DFT results

compound & space group & system & method & result & measured \\
\hline
Ta₂Ca₃O₈ & I4₁/a & interstitial magnesium & r²SCAN, against HSE06's band edges & ionisation energy of the defect's deepest level with respect to the closer band edge 1.24 eV & - \\
Ag13Ga5 & Pm & (203) surface & r²SCAN & E_surf 0.94 J/m² & - \\
AgLaO₃ & R3̄c & - & r²SCAN+rVV10 & formation energy from the elements -1.93 eV atom⁻¹ & - \\
Os₂TaSc(3 3 1) surface & Fm3̄m & - & r²SCAN & E_surf 3.06 J/m² & - \\
cuprite (Cu₂O) & - & - & r²SCAN+rVV10 & theoretical energy gap 0.81 eV & band gap 2.1 eV (cuprite) \\
CrSi₃₅C₃₆ & P3m1 & - & r²SCAN & bulk modulus K 226 GPa & - \\
MgAs₂ & I4₁22 & - & the study of doping limits (r²SCAN, against HSE06's band edges) & depth of the n-type pinning level below the bottom of the conduction band -0.28 eV; lowest Fermi level attainable by p-type doping, referenced to the VBM 0.13 eV; max(n-type doping limit below CBM, p-type doping limit above VBM) 0.13 eV & - \\
Al₈NiZr₂ & P4/mmm & - & r²SCAN & volume per atom 16.4 Å³ per atom & - \\
MgMoN2 & P63/mmc & - & r²SCAN & closest approach in energy of the top valence band to the next lower band around the VBM 0.70 eV; m_h* along the lightest direction 0.34 m_e; m_h* along the heaviest direction 1.11 m_e; absolute VBM offset between spin channels 0.00 eV; separation ΔE between the top valence band and the next lower band at the hole band edge 1.27 eV & - \\
GaLa₂N₃ & C2/c & - & HSE & theoretical smallest direct band-gap energy E_g,dir 2.77 eV; theoretical E_g^SOC 2.62 eV & - \\
V₁₂O₂₉ & C2/m & - & r²SCAN+U & volume per atom 11.8 Å³ per atom & - \\
ilmenite-type MnZnO₃ & - & - & r²SCAN+U+rVV10 & theoretical energy gap 2.08 eV & - \\
NaFe6Ge6 & P6/mmm & - & r²SCAN & bulk modulus K 109 GPa & - \\
orthorhombic AlHoO₃ & - & - & r²SCAN & volume per atom 10.1 Å³ per atom & volume 10.17 Å³/atom (diffraction) \\
CrCaP₂O₇ & P1̄ & - & a learned potential, on slabs that it relaxed and DFT didn't & Wulff-averaged surface energy from slabs optimized by a machine learning interatomic potential without DFT relaxation 0.73 J/m²; percentage area of the dominant form in the equilibrium habit, from slabs optimised with a machine-learned interatomic potential and not DFT 22 %; equilibrium crystal shape (ECS) flatness (slabs relaxed by ML potential, not DFT) 1.39; elongation of the Wulff polyhedron based on surface slabs relaxed by a machine-learned force field instead of DFT 1.11; equilibrium morphology sphericity (slabs optimised by ML potential, not by DFT) 0.88 & - \\
MnZnTe₂(011̄8) surface & R3m & - & r²SCAN+rVV10 & E_surf 0.47 J/m² & - \\
Ir₇Sc₄Ge₆(2 1 1) surface & Im3̄m & - & r²SCAN & vacuum work function 4.25 eV & - \\
monoclinic Cu₂GeS₃ & Cc & interstitial chlorine & the study of a defect in HSE06 (with r²SCAN's lattice and size correction) & HSE06 donor charge transition level below the conduction band minimum 0.92 eV; HSE06 defect acceptor level above the VBM 0.42 eV; ionisation energy of the defect's deepest level with respect to the nearer band edge (HSE06) 0.42 eV & - \\
AlGeTe₃ & P3̄1m & - & HSE & theoretical energy gap 1.70 eV & - \\
SnLa₃(1 0 0) surface & Pm3̄m & - & r²SCAN+rVV10 & E_surf 0.95 J/m² & - \\
SnPdLa & P6₃/mmc & - & r²SCAN & bulk modulus K 70 GPa & - \\
ferroelectric TaLiO₃ & - & - & r²SCAN with spin-orbit coupling & r2SCAN+SOC band gap 4.24 eV & band gap 4.6 eV \\
Bi₄Cd₃Sb₂(0 2 1̄) surface & P1̄ & - & r²SCAN+rVV10 & E_surf 0.49 J/m² & - \\
SnNa₃ & I4/mmm & - & r²SCAN & net magnetic moment μ 0.00 μB per atom & - \\